Computed values

Calculations on Na2BaMgP2O8 in P-3 (-2.25% biaxial strain in the (0001) plane) with GGA-PBE yield an atomic volume of 12.2 Å3/atom. Experiment gives unstrained Na2BaMgP2O8 (P-3) a volume of 12.17 Å³/atom (diffraction).
With GGA-PBEsol, we obtain for RhPtCu6 in P-6m2 an E_form of -0.02 eV per atom.
With HSE06@PBE, we obtain for a two-dimensional (2D) nanosheet of arsenic triselenide (As2Se3) (+2.4% equibiaxial in-plane strain) a theoretical Eg (direct) of 2.481 eV.
Calculations on Y3Sc2Al2N7 in R3m (-0.5% biaxial strain in the (0001) plane) with PET-OMat-S (machine-learned potential) yield an atomic volume of 11.9 Å3/atom.
With GGA-PBE, we obtain for LiZnF3 in Pnma an E_form of -2.52 eV per atom.
With GGA-PBE, we obtain for NbTi3O8 in C2/m a total magnetic moment per atom of 0.04 Bohr magnetons per atom.
With PBE+U, we obtain for layered Li2MnO3 (remark: doubtful) a me* of 3.07 m_0.
Calculations on cubic lead titanate in Pm-3m (relaxed from Pmmm) with revPBE yield an E_form of -2.10 eV per atom. As measured, PbTiO3 (macedonite, P4mm) has a formation enthalpy of -1198.7 kJ/mol (298.15 K).
With BLYP, we obtain for TiO2 in P42/nmc a lowest zone-centre optic mode frequency (negative when imaginary) of 51.90 cm⁻¹.
With LDA, we obtain for Al2NP in P3m1 (-0.5% isotropic strain within the (0001) plane) (remark: without LO-TO splitting) a highest Γ-point phonon frequency of 651 cm⁻¹.
Calculations on GeSiC in Imm2 (+1% isotropic strain within the (001) plane) with GGA-PBEsol yield an atomic volume of 14.3 Å3/atom.
With PET-OMat-S (machine-learned potential), we obtain for ε-tantalum nitride in P-62m an atomic volume of 11.6 Å3/atom. Measurements on it find a volume of 11.34 Å³/atom (diffraction).
With GLLB-SC, we obtain for a two-dimensional (2D) nanosheet of germanium phosphide (GeP) a theoretical band gap of 2.60 eV.
With GGA-PBE, we obtain for TaNb5N6 in Cm a lattice constant a of 12.28 Å, a b lattice parameter of 2.981 Å, a c lattice constant of 7.596 Å, a mass density of 9.419 g/cm^3, a mean nearest-neighbor separation of 2.206 Å and a β (conventional cell) of 112.4 °.
With PBE+D3(BJ), we obtain for antimony telluride (Sb2Te3) in R-3m (+1% isotropic strain within the (0001) plane) a strain-induced change in total energy of 1.336 meV/atom and an average in-plane normal stress (+ tensile, − compressive) of 0.686 GPa.
With GGA-PBEsol, we obtain for epsilon-iron monosilicide (-1% [001] uniaxial strain) (remark: doubtful: the gap is so narrow that the bands may be crossed or inverted) a theoretical band gap of 0.13 eV. When unstrained FeSi (P213) is measured, the band gap is 0.04 eV (approximate value, correlation-induced gap).
With r2SCAN+D4, we obtain for Ag2Ga2SSe3 in P3m1 an E_form of -0.12 eV per atom.
With GGA-PBE, we obtain for ScTaC2 in P6_3/mmc (+1% isotropic strain within the (11-20) plane) a theoretical band gap of 0.00 eV.
With EAM (force field), we obtain for Mo2Ag2Cu in I4mm (remark: doubtful: it relaxed to a cell whose proportions differ from the given one's by over 8%; without LO-TO splitting) a highest Γ-point phonon frequency of 204 cm⁻¹.
With GGA-PBE, we obtain for Mn4CoGe3 in P-31m an E_form of -0.09 eV per atom.
Calculations on GeBi4Te7 in P-3m1 (-2.25% [1-100] uniaxial strain) with rVV10 yield a strain averaged over the two transverse directions of 0.731 %.
With r2SCAN+rVV10, we obtain for BN in F-43m a bulk modulus of 394 GPa. In the lab, it shows a bulk modulus of 387 GPa (zincblende, X-ray diffraction under pressure).
With GGA-PBE, we obtain for WMo2 in C2/m (-1% isotropic strain within the (001) plane) an electronic density of states near the Fermi level (within about 0.2 eV) of 0.540 states/eV per atom.
With GGA-PBEsol, we obtain for InGa2TiSb4 in Pmm2 an E_form of 0.03 eV per atom.
With GGA-PBE, we obtain for Mn2NCl in R-3m (remark: not the ground state) a mass density of 5.213 g/cm^3, a mean nearest-neighbor separation of 2.208 Å, a lattice constant a of 3.210 Å, a c lattice constant of 17.07 Å and a mean Cl-site bond distance (CN = 6) of 2.735 Å.
Calculations on WSTe in P-6m2 (+1.2% isotropic strain within the (0001) plane) with PBE+D3(BJ) yield a lowest zone-centre optic mode frequency (negative when imaginary) of 28.91 cm⁻¹.
Calculations on magnesium telluride (MgTe) in P6_3/mmc (at 2 GPa) with HSE06@PBE yield a theoretical Eg (direct) of 1.331 eV. Experimentally, MgTe (F-43m) at ambient pressure has a band gap of 3.5 eV (quoted in the Experimental column of Table 1).
Calculations on GaB2N2Sb in Cm with GGA-PBEsol yield an atomic volume of 14.9 Å3/atom.
Calculations on rock-salt lithium iodide with GGA-PBE yield an atomic volume of 27.7 Å3/atom. When it is measured, the volume is 27.00 Å³/atom (diffraction).
With GGA-PBEsol, we obtain for Hf4CN2 in I-4m2 (-2.4% isotropic strain within the (100) plane) an atomic volume of 12.9 Å3/atom.
Calculations on hexagonal Ge2Sb2Te5 in P-3m1 with optB88-vdW yield a direction-averaged hole mass mh (harmonic mean) of 0.085 m_0.
With GGA-PBEsol, we obtain for H4NiO2Cl2 in C2/m a maximum atom-resolved spin moment of 1.520 μ_B.